compound  space group  system  functional  remark  result  experimental value
a-InGaZnO$_{4}$ at a low density of 5.24 g/cm³  -  O atom (bonded to 2 In and 1 Ga at 1.89 to 2.21 Å), quenched structure 2, no defects  LAK on r²SCAN geometries  such values missed their lab check; a learned potential made the glass  NQCC C_Q for ¹⁷O 5.94 MHz  -
amorphous In-Ga oxide (In:Ga = 1:1)  -  Ga atom (bonded to 4 O; 2.35 Å from the defect) at an O vacancy (charge +2; the missing O was bonded to 1 In and 2 Ga; nearest metals Ga at 2.3 Å, Ga at 2.3 Å, Ga at 2.6 Å, Ga at 2.8 Å and In at 3.1 Å)  LAK on r²SCAN geometries  such values missed their lab check; a learned potential made the glass  ⁷¹Ga quadrupole coupling constant (C_Q) 13.2 MHz  -
α-cristobalite SiO2(101) with 4.9 single silanols per nm²  -  reaction O-WCl4* + H2O → O-WCl3(OH)* + HCl (co-reactant's ligand exchange; following O-H* + WCl5 → O-WCl4* + HCl; the grafted W is bonded to one O and one OH of the surface), 1.63 nm² cell  r²SCAN+rVV10  -  W-O internuclear distance across the new bond in the optimized product structure 1.93 angstrom; H-O internuclear distance across the new bond in the optimized product structure 0.97 angstrom  -
an isolated pair of neutral Ar and W atoms  -  lowest electronic state found, relative to the separate atoms  scalar-relativistic LDA  not checked against measurements; lacks spin-orbit coupling, which matters here  two-body interaction energy at 1 Å separation 138.5 eV; two-body interaction energy at 1.1 Å separation 89.36 eV; two-body interaction energy at 1.2 Å separation 58.80 eV; two-body interaction energy at 1.3 Å separation 38.99 eV; two-body interaction energy at 1.4 Å separation 25.57 eV; two-body interaction energy at 1.5 Å separation 16.64 eV  -
splitting of CH$_{3}$OH* into CH$_{3}$* and OH* on the (010) face of NiSi terminated by nickel and silicon (b the shortest axis, c the longest)  -  -  r²SCAN+rVV10//rev-vdW-DF2  not checked against measurements  reaction energy with each species adsorbed separately -1.99 eV  -
Si(nPr)Cl3 adsorbed on Ru(0001), with a quarter layer of O in hcp hollows (2×2)  -  molecularly adsorbed at 0.99 per nm²  r²SCAN+rVV10  at best metastable, as a reacted form is lower in r2SCAN+rVV10  shortest adsorbate–surface Cl–Ru distance 2.62 angstrom; maximum adsorption-induced Si–Cl bond length change 0.066 angstrom; maximum adsorption-induced C–H bond length change 0.024 angstrom  -
wurtzite AlN with Zn on 16.7% of the cation sites and Si on 16.7% of the cation sites  -  stress-free, one quasi-random Al32Zn8Si8N48 cell, uniform polarization reversal through the layered hexagonal structure  r²SCAN+rVV10  not checked against measurements  energy barrier for polarization reversal 332.2 meV per formula unit; E$_{reversed}$ − E$_{initial}$ (dopants fixed in place) 0.0 meV per formula unit; c-axis spontaneous polarization, half the polarization change on switching 138.1 μC/cm²  -
the gas-phase reaction B(OEt)3 + NH3 → B(NH2)(OEt)2 + EtOH  -  -  transition-state theory on PBE0-D3(BJ)  not checked against measurements; the barrier from the reactants' complex may be much higher  log10 of the rate per molecule in s⁻¹ at a co-reactant partial pressure of 100 Pa and 200 °C -8.2; log10 of the rate per molecule in s⁻¹ at a co-reactant partial pressure of 100 Pa and 300 °C -6.4; log10 of the rate per molecule in s⁻¹ at a co-reactant partial pressure of 100 Pa and 400 °C -5.0  -
amorphous In-Ga-Zn oxide (In:Ga:Zn = 1:4:1)  -  O atom (neighbours Ga at 1.84 Å (which has 5 O), Ga at 2.09 Å (6 O), In at 2.20 Å (5 O), Ga at 2.25 Å (4 O); 2.43 Å from the defect) at an O vacancy (charge 0; the missing O was bonded to 3 Ga; nearest metals Ga at 1.5 Å, Ga at 1.7 Å, Ga at 2.3 Å, Ga at 3.1 Å and Zn at 3.1 Å)  HSE06 ΔSCF on r²SCAN geometries  not checked against measurements; a learned potential made the glass  XPS chemical shift ΔE$_{b}$ of the O 1s level relative to its mean in the defect-free film -0.30 eV  -
a free-standing (100) film of 8 cation layers cut from rutile (P42/mnm) TiO2  -  bare  one-shot HSE06 on r²SCAN+rVV10 orbitals and geometries  not checked against measurements; the k-mesh can miss a band edge  mean IE of the two faces 8.52 eV  -
wurtzite-type GaN  -  (0001) growth plane, 0% biaxial strain  r²SCAN+rVV10  the same calculation in HSE06 missed its lab check  calculated band gap 2.37 eV  -
ScRhGe (scandium rhodium germanide)  P-62m, hexagonal  r2SCAN-relaxed structure  HSE06  -  ρ₀λ product along a (constant mean free path approximation) 136 ×10⁻¹⁶ Ω m²; resistivity–mean free path product for transport along c, constant-λ approximation 6.95 ×10⁻¹⁶ Ω m²; ρλ (constant λ, from direction-averaged σ) 18.9 ×10⁻¹⁶ Ω m²  -
perovskite-type CaZrO$_{3}$  -  (111)-oriented film under +2% biaxial strain, space group P21/c  r²SCAN+rVV10  not checked against measurements  mean calcium–ligand distance 2.457 angstrom; length of the shortest bond to any calcium atom 2.338 angstrom; effective number of nearest neighbors around Ca 6.3; maximum Ca displacement from the ideal position 0.31 angstrom; mean zirconium–ligand distance 2.107 angstrom; length of the shortest bond to any zirconium atom 2.093 angstrom  -
SrAl2Si2  P-3m1  -  r2SCAN  -  lattice constant a 4.190 angstrom; length of lattice vector c 7.444 angstrom  a = 4.183, c = 7.41 Å (single crystal, 90 K, single-crystal diffraction)
In-Ga-Zn oxide (amorphous, 2:3:1 metal atomic ratio)  -  O atom (bonded to 2 In, 1 Ga and 1 Zn at 1.88 to 2.21 Å), quenched structure 2, no defects  HSE06 on r²SCAN geometries  such values missed their lab check; a learned potential made the glass  NQCC C_Q for ¹⁷O 2.56 MHz  -
an extra Ga atom in organosilicate glass (SiCOH) with one methyl group to three Si  -  mean over cells' lowest sites  r2SCAN  not checked against measurements; the glass is a bond-switching model  ε(0/+1) − E$_{v}$ 4.37 eV  -
gaseous InMe2(nPr)⁺  -  doublet, cation of: dimethyl(propyl)indium  ωB97X-D3(BJ)  -  charge on the In atom from Hirshfeld population analysis (HPA) 0.74 e; Hirshfeld partial charge on each Me ligand -0.03 e; Hirshfeld charge on the propyl ligand 0.32 e; net Hirshfeld spin population at the In site 0.14; Hirshfeld spin population on each methyl ligand 0.04; Hirshfeld spin population on the propyl ligand 0.78  -
F–P bond scission of PF* to F* + P* over the Si termination of NiSi$_{2}$(111)  -  -  rev-vdW-DF2  not checked against measurements  reaction energy with each species adsorbed separately -1.80 eV  -
gas-phase reaction AlCl2(NHEt) → AlCl2 + NHEt  -  -  ωB97M(2)//PBE0-D3(BJ)  not checked against measurements  BDE_298 420.9 kJ mol⁻¹  -
free-standing wurtzite (P6_3mc) ZnO(10-10) slab with 6 cation layers  -  2×1 cell, with 2 × (O replaced by 2 F) on each face per 34 Å² cell  r²SCAN+rVV10  not checked against measurements  surface stress σ$_{s}$ parallel to the 6.46 Å side of the cell (+ tensile, − compressive) 1.34 N/m; surface stress component perpendicular to the 6.46 Å axis (positive in tension) 0.45 N/m; magnitude of the surface shear stress along the 6.46 Å cell edge 0.00 N/m  -
gas-phase oxidative-addition pathway from RhCl(PF3)2 + HCl to RhHCl2(PF3)2  -  -  transition-state theory with Eckart tunneling on ωB97M-V//ωB97X-D3(BJ)  this method missed its lab check on rates; overstated, as the saddle lies below the reactants; may be far slower at low pressure  log10(k$_{∞}$/cm³ molecule⁻¹ s⁻¹) at 100 °C -12.5; log10(k$_{∞}$/cm³ molecule⁻¹ s⁻¹) at 200 °C -12.6; log10(k$_{∞}$/cm³ molecule⁻¹ s⁻¹) at 300 °C -12.7; log10(k$_{∞}$/cm³ molecule⁻¹ s⁻¹) at 400 °C -12.7  -
protolytic cleavage of a ligand from TiF$_{4}$ by CH$_{3}$CH(CH$_{3}$)OH yielding Ti(CH$_{3}$CH(CH$_{3}$)O)F$_{3}$ and HF in the gas phase  -  -  PBE0-D3(BJ)//ωB97X-D3(BJ)  the same calculation in ωB97M-V missed its lab check on transition metals' reaction enthalpies  enthalpy change from reactants to products at 298 K 13.5 kJ mol⁻¹  -
amorphous Si3N4 with 4.3 NH2 and 4.3 NH per nm²  -  C atom (in C6MoO6; bonded to O and Mo, and to N of the surface) of reacted Mo(CO)6 (turned into C6H2MoNO6 (with NH2 from the slab, on Si)), coverage 0.86 per nm²  PBEsol ΔSCF on r²SCAN+rVV10 geometries  its lab check passed, but had no case like this; one small patch, and a learned potential made the glass; the surface is metastable, as it has a lower form; other products may be lower; less sure, as electrons probably drifted into a level that the hole pulls down  E$_{B}$(C 1s) (adsorbate-free surface E$_{vac}$ = 0, calibrated to one experimental line) 291.01 eV  -
PH3 adsorbed on Al/Ni-terminated NiAl(110)  -  -  detailed balance with unit sticking on rev-vdW-DF2  this method missed its lab check on binding energies  log10 of the desorption rate constant in s⁻¹ at 200 °C 6.6; log10 of the desorption rate constant in s⁻¹ at 300 °C 8.1; log10 of the desorption rate constant in s⁻¹ at 400 °C 9.1  -